| Crystal | Space group | Case | experiment | Theory | Remark | Volume per atom [A^3/atom] |
|---|---|---|---|---|---|---|
| orthorhombic In4PNSb2 | Pmm2 | - | - | DFT-PBEsol | - | 26.5 |
| CdO | F-43m | -1% biaxial strain in the (110) plane | unstrained CdO (Fm-3m): volume 12.95 Å³/atom (diffraction) | DFT-PBE | - | 16.9 |
| HfZr2TiO8 | C222 | +1.2% biaxial strain in the (001) plane | - | PW91 | - | 13.9 |
| pyrite IrSe2 | - | - | IrSe2 (Pnma): volume 19.35 Å³/atom (diffraction) | DFT (LDA) | - | 17.7 |
| cubic Zr4Co7Ge6 | Im-3m | ε_[001] = +1%, uniaxial | - | revPBE | - | 14.7 |
| orthorhombic LaZn2 | Imma | - | volume 23.00 Å³/atom (diffraction) | MACE-MPA-0 (machine-learned potential) | - | 22.8 |
| umangite (Cu3Se2) | - | - | volume 17.54 Å³/atom (diffraction) | DFT-r2SCAN | - | 17.4 |
| monoclinic CuGaW2O8 | P2 | -1.5% (100) biaxial strain | - | CHGNet 0.3.0 (machine-learned potential) | - | 11.1 |
| rhombohedral TaZrSi2 | R-3m | - | - | DFT-r2SCAN | - | 18.2 |
| Si2GeSn | P3m1 | +3% biaxial strain in the (0001) plane | - | PET-OMAD-S (machine-learned potential) | - | 25.1 |
| bcc Si | Im-3m | - | Si (Fd-3m): volume 20.02 Å³/atom (diffraction) | DFT (LDA) | - | 14.2 |
| trigonal Ga2NP | P3m1 | -3% (0001) biaxial strain | - | PBE+D4 | - | 14.8 |
| tetragonal GeSi5N8 | I-4 | - | - | PET-OMat-S+D3(BJ) (machine-learned potential) | - | 9.9 |
| orthorhombic WMo2N3 | Cmc2_1 | -0.75% (001) biaxial strain | - | DFT-PBEsol | - | 9.8 |
| orthorhombic In7P5As2 | Imm2 | Imm2 site ordering, fraction of unlike pairs = 29% | - | PBE+D3 | - | 27.2 |
| monoclinic Y2GaAlP4 | Cm | - | - | DFT-PBEsol | - | 25.2 |
| MnZn | Pm-3m | - | - | DFT (LDA) | not the ground state | 12.2 |
| monoclinic Cd4SSe2Te | Pm | +1% (001) biaxial strain | - | DFT (LDA) | - | 28.4 |
| antifluorite Li2Se | Fm-3m | - | volume 18.05 Å³/atom (diffraction) | PET-OMat-S (machine-learned potential) | - | 18.0 |
| trigonal WMoS2Se2 | P3m1 | - | - | PBE+D3(BJ) | - | 18.5 |
| trigonal In3GaSe2S2 | P3m1 | -1.5% (0001) biaxial strain | - | MACE-MPA-0+D3(BJ) (machine-learned potential) | - | 26.6 |
| hexagonal Mn3Co3AsP2 | P-62m | - | - | PET-OMat-S (machine-learned potential) | - | 11.9 |
| tetragonal Ga5P2As2Sb | I-4m2 | - | - | GFN1-xTB (tight binding) | - | 24.3 |
| BiSb3Se3Te3 | R3m | -1.5% biaxial strain in the (001) plane | - | r2SCAN+D3(BJ) | - | 29.9 |
| rhombohedral CoNi3Si8 | R-3m | - | - | GFN1-xTB (tight binding) | - | 14.5 |
| LaPd2Si2 | I4/mmm | - | - | SevenNet-0 (machine-learned potential) | - | 18.5 |
| cubic perovskite BaTiO3 | - | +1.2% (111) biaxial strain | unstrained BaTiO3 (Pm-3m): volume 12.87 Å³/atom (diffraction) | DFT-PBE | - | 13.3 |
| 2H-WS2 | P6_3/mmc | - | volume 17.68 Å³/atom (diffraction) | rVV10 | - | 18.6 |
| Zn2As2O7 | C2/m | +1.5% biaxial strain in the (100) plane | unstrained Zn2As2O7 (C2/c): volume 12.13 Å³/atom (240 K, diffraction) | PET-OMat-S+D3(BJ) (machine-learned potential) | - | 12.4 |
| Sn2Ge3Si3 | P3m1 | at 4 GPa | - | PET-OMAD-S (machine-learned potential) | - | 23.0 |
| monoclinic Sr2HfRuO6 | C2/m | - | - | MACE-MPA-0 (machine-learned potential) | - | 13.3 |
| CuSn4 | Ccce | +1% biaxial strain in the (001) plane | - | CHGNet 0.3.0 (machine-learned potential) | - | 24.9 |